DFT results

Within PBEsol, tetragonal NpCl4 (I4_1/amd) is found to have a formation energy from the elements of -1.59 eV/atom. In the lab, it shows a formation enthalpy of -2.04 eV/atom (298.15 K, value selected in the NEA critical review). Within LDA, rhombohedral LaGe2BiO6 (R-3m) (remark: doubtful: it includes the strain energy of another functional's geometry) is found to have a formation energy from the elements of -1.62 eV/atom. Within HSE06, tetragonal Sc3Ta2N5O2 (I4/mmm) (remark: doubtful: it includes the strain energy of another functional's geometry) is found to have a formation energy from the elements of -1.68 eV/atom. Within PBEsol, orthorhombic Ag2PdSe2 (Immm) is found to have a formation energy from the elements of -0.05 eV/atom. tetragonal Ti4Ru5Al (P4/mmm) was studied in r2SCAN (remark: doubtful: it includes the strain energy of another functional's geometry), where its formation energy from the elements equals -0.86 eV/atom. tetragonal La4Ni8AgPtSb6 (I-42m) was studied in SevenNet-0 (machine-learned potential), where its formation energy from the elements equals -0.64 eV/atom. Within r2SCAN+rVV10, tetragonal Ti3Au (P4/mmm) (remark: doubtful: it includes the strain energy of another functional's geometry) is found to have a formation energy from the elements of -0.26 eV/atom. Within PET-OMAD-S (machine-learned potential), tetragonal Au4Cu3In (I4/mmm) is found to have a formation energy from the elements of -0.07 eV/atom. Within PBEsol, rhombohedral Ag3Cu2NiIn2 (R3m) is found to have a formation energy from the elements of 0.02 eV/atom. Within PET-MAD-S 1.6 (machine-learned potential), rhombohedral Al5NPAs3 (R3m) is found to have a formation energy from the elements of -0.58 eV/atom. tetragonal Hf2RuPdBi2 (I-42d) was studied in PET-MAD-S 1.6 (machine-learned potential), where its formation energy from the elements equals -0.50 eV/atom. RbAgSiCl6 (P312) was studied in SevenNet-0+D3(BJ) (machine-learned potential), where its formation energy from the elements equals -1.24 eV/atom. triclinic C13H17Br2N5O2Pt (P-1) was studied in HSE06+D3(BJ) (remark: doubtful: the cell isn't fully relaxed), where its formation energy from the elements equals -0.20 eV/atom. Within r2SCAN, orthorhombic Cs2MgMnAg2S4 (C222) is found to have a formation energy from the elements of -1.11 eV/atom. tetragonal Li2BaAsP (I4mm) was studied in SCAN, where its formation energy from the elements equals -0.98 eV/atom. Within PET-OMat-S (machine-learned potential), orthorhombic TiRuCoAl (Pmmm) is found to have a formation energy from the elements of -0.68 eV/atom.